Simulation summary

With r2SCAN, we obtain for C15 HfNi2 [Fd-3m] an E_f of -0.46 eV atom⁻¹.

With r2SCAN+rVV10, we obtain for cubic Ag3PO4 an E_f of -1.24 eV atom⁻¹. When Ag3PO4 (P-43n) is measured, the formation enthalpy is -990 kJ/mol (cubic, 298 K).

Calculations on cubic Ho2MgTe4 [Fd-3m] with r2SCAN yield an E_f of -1.49 eV atom⁻¹.

With r2SCAN, we obtain for wurtzstannite Cu2ZnSnS4 an E_f of -0.57 eV atom⁻¹. Experimentally, Cu2ZnSnS4 (I-4) has a formation enthalpy of -467.6 kJ/mol, or -0.6058 eV/atom.